orthorhombic Sc3AlN4 (Pmmn) / rSCAN / calculated widest gap near the Fermi level: 0.719 eV / calculated gap between filled and empty levels: 0.719 eV
hexagonal yttrium oxide (P-3m1), point defect N_{O} (6-fold site), 1 of 18 replaced / HSE / calculated widest gap near the Fermi level: 2.592 eV / calculated gap between filled and empty levels: 2.029 eV / net spin moment of the cell: 1 μB; vs expt.: undoped Y2O3 (bixbyite, Ia-3): band gap 5.5 eV
double perovskite Ba2MgUO6 / HSE / calculated widest gap near the Fermi level: 3.942 eV / calculated gap between filled and empty levels: 3.942 eV
monoclinic WAlO4 (C2/m), point defect In_{Al}, 1 of 8 replaced / DD-PBE0 (remark: doubtful: the cells may differ in a second way, such as a distortion that only some of them made, so their differences needn't come from the stated change) / calculated widest gap near the Fermi level: 2.487 eV / calculated gap between filled and empty levels: 2.487 eV
SnGeSe2, Bi substituting for Se (next to 2 Ge and 1 Sn) in a sheet, 1 in 16 / HSE (remark: doubtful: it relaxed to a cell whose proportions differ from the given one's by over 8%) / calculated widest gap near the Fermi level: 0.779 eV / calculated gap between filled and empty levels: 0.000 eV
PbFCl-type lanthanum fluorosulfide, point defect Br_{F}, 12.5% Br doping / DD-r²SCANH / calculated widest gap near the Fermi level: 2.631 eV / calculated gap between filled and empty levels: 2.631 eV; vs expt.: undoped LaSF (P4/nmm): band gap 2.8 eV (optical absorption edge)
monoclinic Zn5SSe2Te2 (Cm), point defect P_{Se} (site 1 of 2), 1 of 6 replaced / HSE / calculated widest gap near the Fermi level: 1.957 eV / calculated gap between filled and empty levels: 0.000 eV
monoclinic Na2LaBiTe4 (P2/m) / optPBE-vdW / calculated widest gap near the Fermi level: 1.331 eV / calculated gap between filled and empty levels: 1.331 eV